DFT-PBE predicts that Pt2CoSi6 in P-3m1 has a volume of 15.1 Å³ per atom. r2SCAN+rVV10 predicts that SrCuOSe in Cmcm (on the lattice of SrCuOS) has a density of states within about 0.2 eV of the Fermi level of 0.245 states/eV per atom. DFT (LDA) predicts that ordered Hf0.25Zr0.75O2 in C222 (+3% biaxial strain parallel to (100), zero out-of-plane strain) has a mean distance to the nearest neighbour of 2.086 Å, a shortest distance from Zr to its first shell of neighbours of 2.092 Å and a longest distance from Zr to its first shell of neighbours of 2.173 Å. DFT-PBEsol gives Sc12MnCoTe4 in P-62m (+0.75% biaxial strain in the (0001) plane) a density of states within about 0.4 eV of the Fermi level of 1.025 states/eV per atom, an energy relative to the unstrained cell of 1.092 meV/atom and a mean in-plane stress, positive in tension of 1.117 GPa. PET-OMat-S (machine-learned potential) gives Sn2Ni3Pt3 in P-4m2 a volume of 15.0 Å³ per atom. PBEsol+D3(BJ) gives hexagonal BaI2 an energy relative to the Pnma structure of -1.39 meV/atom. As measured, SiC (24-layer polytype, R3m) has a volume of 10.37 Å³/atom (diffraction). revPBE predicts that 4H-SiC in P63mc has a volume of 10.7 Å³ per atom. MEAM (force field) gives NiAl7 in I4/mmm (remark: without LO-TO splitting) a highest zone-center phonon frequency of 389 cm⁻¹. Measurements on SiO2 (P6222) find a volume of 13.23 Å³/atom (diffraction). BKS (force field) gives SiO2 in P6222 a volume of 13.8 Å³ per atom. DFT-PBEsol predicts that ordered Sn0.5Ge0.5 in R-3m ((0001) in-plane biaxial strain of +1.5%) has a lattice constant a of 4.388 Å, a lattice constant c of 21.00 Å, a density of 5.443 g/cm³, a mean distance to the nearest neighbour of 2.569 Å, a shortest distance from Ge to its first shell of neighbours of 2.465 Å and a longest distance from Ge to its first shell of neighbours of 2.673 Å. DFT (LDA) predicts that Ga4AlP2As3 in R3m (+1% biaxial strain in the (0001) plane) has a hole mass (harmonic mean over directions) of 0.144 m_e, an energy relative to the unstrained cell of 2.334 meV/atom and a mean in-plane stress, positive in tension of 1.783 GPa. GW (G0W0@PBE) gives HfSnO4 in Cmmm a theoretical smallest direct gap of 4.037 eV. DFT-r2SCAN gives CuPbPF in P4/mmm a density of states within about 0.2 eV of the Fermi level of 0.193 states/eV per atom, a mean Fermi velocity of 10.59 10⁵ m/s, a shear modulus (Hill average) of 32.08 GPa, a Young's modulus (Hill average) of 83.02 GPa, an elastic constant C11 of 83.57 GPa and an elastic constant C12 of 34.68 GPa. Experimentally, Ni (Fm-3m) has a bulk modulus of 176 GPa (polycrystal, annealed, commercial purity). EAM (force field) gives gamma-Ni a bulk modulus of 180 GPa. MACE-MPA-0 (machine-learned potential) gives ordered Mg0.5Zn0.5WO4 in P2 (8 GPa) a volume of 11.0 Å³ per atom. DFT-PBEsol predicts that ordered Sc0.5In0.5N in P4/mmm has an energy relative to the Amm2 order of 18.16 meV/atom.